AgC12N2H8Cl (C2): calculated and measured properties

Volume. Calculations give 10.4 Å³/atom with r2SCAN+rVV10. Experiment gives 11.08 Å³/atom (296 K, diffraction).